crystal & symmetry & functional & remark & result & observed \\
\hline
Mn$_{6}$Fe & R-3 & r2SCAN & - & maximum magnetic moment on an individual atom 3.59 Bohr magnetons; volume magnetization μ$_{0M}$ 0.00 T; modulus of the electron spin polarization P(E$_{F}$) 0.00 %; FM stabilisation energy against the most favourable competing order -182 meV per magnetic atom & - \\
Sr$_{2}$FeCrO$_{5}$ & P6$_{3}$/mmc & r²SCAN+U & - & maximum magnetic moment on an individual atom 3.58 Bohr magnetons; volume magnetization μ$_{0M}$ 0.00 T; FM stabilisation energy against the most favourable competing order -150.1 meV per magnetic atom & - \\
MnInAl$_{2}$ & P4$_{2}$/mnm & r2SCAN & - & maximum magnetic moment on an individual atom 2.42 Bohr magnetons; volume magnetization μ$_{0M}$ 0.00 T; modulus of the electron spin polarization P(E$_{F}$) 0.00 %; FM stabilisation energy against the most favourable competing order -152 meV per magnetic atom & - \\
LaV$_{3}$Sb$_{4}$ & Cm & r2SCAN & - & maximum magnetic moment on an individual atom 1.91 Bohr magnetons; volume magnetization μ$_{0M}$ 0.00 T; modulus of the electron spin polarization P(E$_{F}$) 0.00 % & - \\
Mn$_{6}$CoIr & I4/mmm & r2SCAN & - & maximum magnetic moment on an individual atom 3.78 Bohr magnetons; volume magnetization μ$_{0M}$ 0.87 T; modulus of the electron spin polarization P(E$_{F}$) 49 %; FM stabilisation energy against the most favourable competing order -238 meV per magnetic atom & - \\
Mn$_{6}$AlVO$_{16}$ & Fmmm & r²SCAN+U & the magnetic order is undecided & maximum magnetic moment on an individual atom 2.55 Bohr magnetons; volume magnetization μ$_{0M}$ 0.31 T; FM stabilisation energy against the most favourable competing order -23 meV per magnetic atom & - \\
Zr3C & P-3m1 & r2SCAN & - & maximum magnetic moment on an individual atom 0.09 Bohr magnetons; volume magnetization μ$_{0M}$ 0.00 T; modulus of the electron spin polarization P(E$_{F}$) 0.00 % & - \\
gillespite (BaFeSi$_{4}$O$_{10}$) & - & r²SCAN+U & the magnetic order is undecided & maximum magnetic moment on an individual atom 3.45 Bohr magnetons; volume magnetization μ$_{0M}$ 0.20 T; FM stabilisation energy against the most favourable competing order 0.0 meV per magnetic atom & - \\
marcasite-type manganese diantimonide & - & r2SCAN & - & maximum magnetic moment on an individual atom 3.77 Bohr magnetons; volume magnetization μ$_{0M}$ 0.00 T; modulus of the electron spin polarization P(E$_{F}$) 0.00 %; FM stabilisation energy against the most favourable competing order -48 meV per magnetic atom & ordered moment = 2.7 μB (for Mn, 4 K, powder neutron diffraction) \\
SrMn$_{2}$PtTe$_{6}$ & C2/m & r2SCAN & - & maximum magnetic moment on an individual atom 4.10 Bohr magnetons; volume magnetization μ$_{0M}$ 0.29 T; modulus of the electron spin polarization P(E$_{F}$) 99 %; FM stabilisation energy against the most favourable competing order 7 meV per magnetic atom & - \\
Mo$_{2}$SiO$_{5}$ & R32 & HSE06 & - & maximum magnetic moment on an individual atom 1.23 Bohr magnetons; volume magnetization μ$_{0M}$ 0.00 T & - \\
Cu$_{2}$SeO$_{6}$ & P-1 & r²SCAN+U & - & maximum magnetic moment on an individual atom 0.71 Bohr magnetons; volume magnetization μ$_{0M}$ 0.11 T; FM stabilisation energy against the most favourable competing order -25 meV per magnetic atom & - \\
YNi4PSe4 & P3 & r²SCAN+rVV10 & the magnetic order is undecided & maximum magnetic moment on an individual atom 0.77 Bohr magnetons; volume magnetization μ$_{0M}$ 0.05 T; modulus of the electron spin polarization P(E$_{F}$) 10 % & - \\
K$_{7}$Ti$_{7}$SbTe$_{13}$ & P1 & r2SCAN & the magnetic order is undecided & maximum magnetic moment on an individual atom 0.95 Bohr magnetons; volume magnetization μ$_{0M}$ 0.08 T & - \\
RuOs$_{2}$O$_{6}$ & Pnnm & r2SCAN & - & maximum magnetic moment on an individual atom 0.54 Bohr magnetons; volume magnetization μ$_{0M}$ 0.00 T; modulus of the electron spin polarization P(E$_{F}$) 0.00 %; FM stabilisation energy against the most favourable competing order -9 meV per magnetic atom & - \\
CaMnGe & Pnma & r2SCAN & - & maximum magnetic moment on an individual atom 4.01 Bohr magnetons; volume magnetization μ$_{0M}$ 0.00 T; FM stabilisation energy against the most favourable competing order -230 meV per magnetic atom & CaMnGe (P4/nmm): ordered moment = 3.34 μB (powder, for Mn, neutron diffraction) \\
NiPd$_{3}$Au$_{7}$ & Cm & r2SCAN & - & maximum magnetic moment on an individual atom 0.94 Bohr magnetons; volume magnetization μ$_{0M}$ 0.00 T; modulus of the electron spin polarization P(E$_{F}$) 0.00 %; FM stabilisation energy against the most favourable competing order -7 meV per magnetic atom & - \\
Sc$_{3}$CoC$_{4}$ & Immm & r2SCAN & the magnetic order is undecided & maximum magnetic moment on an individual atom 0.55 Bohr magnetons; volume magnetization μ$_{0M}$ 0.00 T; modulus of the electron spin polarization P(E$_{F}$) 0.00 %; FM stabilisation energy against the most favourable competing order -6 meV per magnetic atom & - \\
nickel(IV) fluoride (NiF$_{4}$) & C2/m & r²SCAN+U+rVV10 & the magnetic order is undecided & maximum magnetic moment on an individual atom 1.04 Bohr magnetons; volume magnetization μ$_{0M}$ 0.21 T; modulus of the electron spin polarization P(E$_{F}$) 100 %; FM stabilisation energy against the most favourable competing order 0.8 meV per magnetic atom & - \\
TiNb$_{4}$Se$_{8}$ & P6$_{3}$/mmc & r²SCAN+rVV10 & the magnetic order is undecided & maximum magnetic moment on an individual atom 0.49 Bohr magnetons; volume magnetization μ$_{0M}$ 0.00 T; modulus of the electron spin polarization P(E$_{F}$) 0.00 % & - \\
Na$_{5}$Ni$_{5}$Al$_{8}$O$_{24}$ & Amm2 & r2SCAN & the magnetic order is undecided & maximum magnetic moment on an individual atom 1.98 Bohr magnetons; volume magnetization μ$_{0M}$ 0.08 T; modulus of the electron spin polarization P(E$_{F}$) 95 %; FM stabilisation energy against the most favourable competing order 0.0 meV per magnetic atom & - \\
NiIr$_{2}$O$_{5}$ & Cmcm & r²SCAN+U & the magnetic order is undecided & maximum magnetic moment on an individual atom 1.68 Bohr magnetons; volume magnetization μ$_{0M}$ 0.00 T; FM stabilisation energy against the most favourable competing order -1 meV per magnetic atom & - \\
PdNbO$_{4}$ & Imm2 & r2SCAN & the magnetic order is undecided & maximum magnetic moment on an individual atom 0.37 Bohr magnetons; volume magnetization μ$_{0M}$ 0.13 T; modulus of the electron spin polarization P(E$_{F}$) 95 %; FM stabilisation energy against the most favourable competing order 2 meV per magnetic atom & - \\
BiCuVO$_{6}$ & P-1 & r²SCAN+rVV10 & - & maximum magnetic moment on an individual atom 0.56 Bohr magnetons; volume magnetization μ$_{0M}$ 0.00 T; FM stabilisation energy against the most favourable competing order -10 meV per magnetic atom & - \\
Cu$_{2}$Ni$_{2}$O$_{5}$ & P2/m & r²SCAN+U & - & maximum magnetic moment on an individual atom 1.65 Bohr magnetons; volume magnetization μ$_{0M}$ 0.00 T; modulus of the electron spin polarization P(E$_{F}$) 0.00 %; FM stabilisation energy against the most favourable competing order -117.1 meV per magnetic atom & - \\
BiCrBPTe$_{6}$ & P1 & r²SCAN+rVV10 & - & maximum magnetic moment on an individual atom 3.09 Bohr magnetons; volume magnetization μ$_{0M}$ 0.12 T; FM stabilisation energy against the most favourable competing order 6 meV per magnetic atom & - \\
MgTi2Au & P4/mmm & r2SCAN & the magnetic order is undecided & maximum magnetic moment on an individual atom 1.23 Bohr magnetons; volume magnetization μ$_{0M}$ 0.19 T; modulus of the electron spin polarization P(E$_{F}$) 16 %; FM stabilisation energy against the most favourable competing order -3 meV per magnetic atom & - \\
CoPtGa$_{2}$O$_{6}$ & Ibca & r²SCAN+U & - & maximum magnetic moment on an individual atom 2.56 Bohr magnetons; volume magnetization μ$_{0M}$ 0.00 T; FM stabilisation energy against the most favourable competing order -2 meV per magnetic atom & - \\
Sr$_{3}$MnO$_{5}$ & P4/mmm & r²SCAN+U & - & maximum magnetic moment on an individual atom 2.50 Bohr magnetons; volume magnetization μ$_{0M}$ 0.00 T; FM stabilisation energy against the most favourable competing order -73 meV per magnetic atom & - \\
KLaNiN$_{2}$ & C2/m & r2SCAN & the magnetic order is undecided & maximum magnetic moment on an individual atom 0.19 Bohr magnetons; volume magnetization μ$_{0M}$ 0.04 T; modulus of the electron spin polarization P(E$_{F}$) 17 %; FM stabilisation energy against the most favourable competing order 0.0 meV per magnetic atom & - \\
Ga$_{2}$RuO$_{5}$ & C2/c & r2SCAN & - & maximum magnetic moment on an individual atom 0.92 Bohr magnetons; volume magnetization μ$_{0M}$ 0.00 T; modulus of the electron spin polarization P(E$_{F}$) 0.00 % & - \\
ErFe3N4 (erbium iron nitride) & P21, No. 4 & r2SCAN & 4f moments left out & maximum magnetic moment on an individual atom 3.30 Bohr magnetons; volume magnetization μ$_{0M}$ 0.00 T & - \\